According to LDA, a sheet of PbSe in Cmcm (1 layer) has a VBM depth below vacuum of 4.77 eV.

According to LDA, Cd3SeS2(110) surface in Cmc21, no. 36 (12.6 Å thick layer) has a VBM depth below vacuum of 6.05 eV.

According to PBEsol, wurtzite CdSe(11-20) surface (8.6 Å thick layer) has a VBM depth below vacuum of 5.84 eV. Experiment gives CdSe (P63mc) an ionisation energy of 6.62 eV (photoemission).

According to PBE, ordered Ga0.5Al0.5P(100) surface in P-4m2, no. 115 (17.5 Å thick layer) has a VBM depth below vacuum of 5.49 eV.

At the PBE+D3(BJ) level, a two-dimensional (2D) nanosheet of tetradymite Bi2Te2S (2L) shows a VBM depth below vacuum of 5.10 eV.

At the PBE level, Mg2CdZnO4(11-20) surface in P3m1, no. 156 (6.6 Å thick layer) shows a VBM depth below vacuum of 5.68 eV.

According to optB88-vdW, Ga4AlP2As3(11-20) surface in R3m, no. 160 (5.9 Å thick layer) has a VBM depth below vacuum of 5.36 eV.

According to LAK, ordered Sc0.5In0.5N(110) surface in P4/mmm, no. 123 (11.4 Å thick layer) has a VBM depth below vacuum of 3.89 eV.

According to PBEsol, TiO2(001) surface in Pnma, no. 62 (4.5 Å thick layer) has a VBM depth below vacuum of 6.42 eV. As measured, TiO2 (P42/mnm) has an ionisation energy of 7.36 eV (single crystal, (001) face, photoelectron spectroscopy).

According to HSE06@PBE, rock-salt NaCl(001) surface in Fm-3m, no. 225 (11.2 Å thick layer) has a VBM depth below vacuum of 7.73 eV. When NaCl (Fm-3m) is measured, the ionisation energy is 9 eV.

According to revPBE+D3(BJ), HInO2(100) surface in Pmn21, no. 31 (8.1 Å thick layer) has a VBM depth below vacuum of 6.05 eV.

According to PBE+D4, ordered Hg0.5Zn0.5Se(10-10) surface in P63mc, no. 186 (10.8 Å thick layer) has a VBM depth below vacuum of 5.27 eV.

At the PBEsol level, the (010) surface of Ta2O5 in Cmmm (13.0 Å film) shows a VBM depth below vacuum of 5.64 eV.

According to PBEsol, the (110) surface of chalcopyrite ZnSiAs2 in I-42d (7.9 Å film) has a VBM depth below vacuum of 5.11 eV.

At the PBE level, an I dopant on a Cl site (I(Cl)) in a sheet of ZrNCl (1 in every 8 substituted) (remark: doubtful) shows a VBM depth below vacuum of 6.48 eV.

At the PBE+D3(BJ) level, a two-dimensional (2D) nanosheet of SnSeS in P1, no. 1 (1L nanosheet) (remark: doubtful) shows a VBM depth below vacuum of 6.33 eV.

According to PBE, HfO2(100) surface in Pca21, no. 29 (10.4 Å thick layer) has a VBM depth below vacuum of 6.95 eV.

At the HSE06 level, MgScGaO4(11-20) surface in R3m, no. 160 (4.9 Å thick layer) shows a VBM depth below vacuum of 6.56 eV.

At the HSE06@PBE level, SnGeSi4(11-20) surface in P3m1, no. 156 (6.1-Å-thick slab passivated with hydrogen) shows a VBM depth below vacuum of 5.16 eV.

At the PBE level, a (10-10) thin film of GaN (film thickness ~8 Å) shows a VBM depth below vacuum of 5.68 eV.

At the optB86b-vdW level, a (11-20) film of LiGaTe2 (about 11 Å thick (on the ordered crystal's own axes)) shows a VBM depth below vacuum of 5.32 eV.

At the HSE06@PBE level, a two-dimensional (2D) nanosheet of GeP in C2/m, no. 12 (2L) shows a VBM depth below vacuum of 5.12 eV.

At the PBE level, zinc-blende GaP(110) surface in F-43m, no. 216 (9.6 Å thick layer) shows a VBM depth below vacuum of 5.37 eV. As measured, it has an ionisation energy of 6.01 eV ((110) face).

At the PBE+D3(BJ) level, a two-dimensional (2D) nanosheet of WSTe in P-3m1, no. 164 (3L) (remark: doubtful) shows a VBM depth below vacuum of 4.97 eV.